Simulation summary

Compound & System & Theory & Volume per atom [Å³/atom] & measured \\
\hline
wurtzite BeO & +1.5% biaxial strain in the (11-20) plane & PET-MAD-S 1.6+D3(BJ) (machine-learned potential) & 6.9 & unstrained BeO (P63mc): volume 6.90 Å³/atom (diffraction) \\
rhombohedral graphite (C) & -2.4% biaxial strain in the (0001) plane & r2SCAN+rVV10 & 8.3 & unstrained C (R-3m): volume 8.74 Å³/atom (diffraction) \\